First-principles data

According to r²SCAN, MgAuO2 (Cmmm) has a volume of 12.0 Å³/atom.
At the r2SCAN+rVV10 level, CuIn24As7Se48 (P1) shows a largest atomic moment of 0.45 μB, a magnetisation of 0.00 T and a lead of parallel spins over the best other order of -6 meV per magnetic atom.
According to r2SCAN+rVV10, Y5Se2S5 (C2/m) has a net moment of 0.00 μB/atom.
At the r²SCAN level, AuThN (P4/nmm) shows a volume of 20.3 Å³/atom.
According to HSE, orthorhombic inverse perovskite Sr3SiO has a volume of 25.6 Å³/atom. Measurements on Sr3SiO (Pnma) find a volume of 25.54 Å³/atom (diffraction).
According to r2SCAN+rVV10, Cs2Ni(NO3)4 (P-1) (remark: the magnetic order is undecided) has a net moment of 0.11 μB/atom.
At the r2SCAN+rVV10 level, Ag4Cd (I4/m) shows an energy of formation of -0.05 eV/atom.
According to r2SCAN+rVV10, BaZn2O3 (Cmc2_1) has a density of 5.93 g/cm³, an energy above competing phases of 6 meV/atom and a cohesive energy of 4.42 eV/atom.
At the r²SCAN level, a (001) slab of Y2Cu5Al5 (Pmmm) (remark: on the YAl side of (001), nearest to Al, at a higher saddle than the lowest, with the bond at 1.84 Å) shows a transition-state energy for splitting N2 in r2SCAN of 0.336 eV.
According to HSE, Cu5(NH3)4(CN)6 (P2_1/c) has a calculated least direct gap of 3.04 eV.
According to GW (G0W0@r2SCAN), BiScO3 (C2/c) (start: r²SCAN) has a calculated band gap of 4.24 eV.
At the GGA-PBEsol level, Ta3AlC2 MAX phase shows a shear modulus of 168 GPa and a Young's modulus of 407 GPa.
According to r2SCAN+rVV10, a (11-20) slab of CdIn2Ga2P4Se (R3m) has an ionization energy of 5.52 eV.
At the RPBE level, the (010) surface of ZnBe2Te3 (Cc) shows an adsorption energy of H by RPBE of 1.21 eV.
At the r²SCAN level, zircon-type neodymium chromate(V) shows an energy of formation of -2.79 eV/atom.
At the r²SCAN level, a F_i center in Nb3Si (I-4) shows a binding energy of one added F atom of 1.65 eV, a volume that one added F atom takes up of 10.3 Å³ and a change of the cell's net moment with one F atom added of 0.00 μB.
At the r²SCAN level, Cr3GaN (P-4m2) shows an energy of the cheapest swap of two unlike atoms of 2.32 eV.
At the TASK level, calcite-type indium orthoborate (R-3c) shows a calculated band gap of 4.73 eV. In experiments on InBO3 (R-3c), the band gap is 5.4 eV (powder).
At the r²SCAN level, Cu2Al2Te3Se (C2) shows an energy of formation of -0.49 eV/atom.
According to r2SCAN+rVV10, Ba2TiS4 (Pnma) has a calculated least direct gap of 2.40 eV.
At the r2SCAN+rVV10 level, LiCoSn4 (I4/mcm) shows a share of the equilibrium shape on {001} of 10.7 %.
According to HSE, NdCuS2 (P2_1/c) has a volume of 20.0 Å³/atom. As measured, it has a volume of 19.83 Å³/atom (diffraction).
At the r2SCAN+U level, NiMnIn2O6 (P21/c) shows a shear modulus of 87 GPa and a Young's modulus of 227 GPa.
At the r²SCAN level, CaZn2Ge2 (I4/mmm) shows an energy of formation of -0.37 eV/atom.